Crystal, Space group, Case, Method, Remark, Result, expt.
Rb2MnBr4, Fmmm, uniaxially strained by +1% along [001], PBEsol, doubtful, electron effective mass 4.69 m_e, -
CaZn, Pnma, -, HISS, -, volume 27.7 Å³/atom, -
NbTa8, I4/mmm, -, PBEsol, -, density of states within about 0.2 eV of the Fermi level 1.369 states/eV per atom, -
Ag3AuO6, P1, -, TM, doubtful: it includes the strain energy of another functional's geometry, formation energy -0.08 eV/atom, -
A15 Ti3Ir, Pm-3n, uniaxially strained by +2.25% along [110], HSE06, -, volume 15.6 Å³/atom, unstrained Ti3Ir (Pm-3n): volume 15.64 Å³/atom (diffraction)
In7GaSe5S3, P3m1, at 4.5 GPa, HSE06+D3, -, theoretical band gap 1.35 eV, -
SrSbAsO6, P312, -, r2SCAN, -, onset of strong absorption (10 per μm) 4.883 eV; reflectance at 589 nm 9.085 %; refractive index at 589 nm 1.863; extinction coefficient at 589 nm 0.000; refractive index at 193 nm 1.873; extinction coefficient at 193 nm 0.536, -
FeIr7, Fm-3m, -, MACE-MPA-0 (machine-learned potential), not the ground state, volume 14.2 Å³/atom, -
Pb3MgTeSSe2, C2/m, -, MACE-MPA-0 (machine-learned potential), -, bulk modulus 42 GPa, -
YHfNO2, I212121, P = 5 GPa, HSE06, -, volume 12.6 Å³/atom, -
GaAl5P4Sb2, Cm, -, r2SCAN, -, theoretical band gap 0.92 eV, -
C2H4N4, P21/c, -, r2SCAN+rVV10, -, theoretical smallest direct gap 5.189 eV, -